Simulation summary

Task: estimate the r2SCANh result for monoclinic La12VSb3O28 (C2/m) (no spin).
Answer: calculated electronic band gap 3.11 eV

Q: What does r2SCAN+rVV10 give for monoclinic Ca3MgSn3 (C2/m)?
A: The calculated electronic band gap is 0.00 eV.

Q: What does HSE06 hybrid DFT give for monoclinic Li2Ti6O13 (C2/m)?
A: The calculated electronic band gap is 4.63 eV.
Experiment gives it a band gap of 3.52 eV (powder).

Task: estimate the HSE06 hybrid DFT result for hexagonal NaNbO2 (P63/mmc).
Answer: calculated electronic band gap 2.28 eV

Task: estimate the HSE06 hybrid DFT result for Ba3AlSb3 (Cmce).
Answer: calculated electronic band gap 0.98 eV

Task: estimate the r2SCAN meta-GGA result for orthorhombic Ru5PtGa6 (Immm).
Answer: calculated electronic band gap 0.00 eV

Q: What does HSEsol give for tetragonal Pb3SnTe4 (P4/mmm) (remark: without spin-orbit coupling)?
A: The calculated electronic band gap is 0.54 eV.

Q: What does r2SCAN+rVV10 give for cubic Sc3Zn3N (Fd-3m)?
A: The calculated electronic band gap is 0.00 eV.

Q: What does HSE06 hybrid DFT give for monoclinic Ca3Al2P4 (C2/c)?
A: The calculated electronic band gap is 1.89 eV.

Task: estimate the HSE06 hybrid DFT result for monoclinic Tl3AgTe2 (P21/c).
Answer: calculated electronic band gap 0.90 eV

Q: What does r2SCAN meta-GGA give for tetragonal GdTaSi (P4/nmm)?
A: The calculated electronic band gap is 0.00 eV.

Q: What does HSE06 hybrid DFT give for triclinic Ge15TcTe8Se8 (P1)?
A: The calculated electronic band gap is 0.77 eV.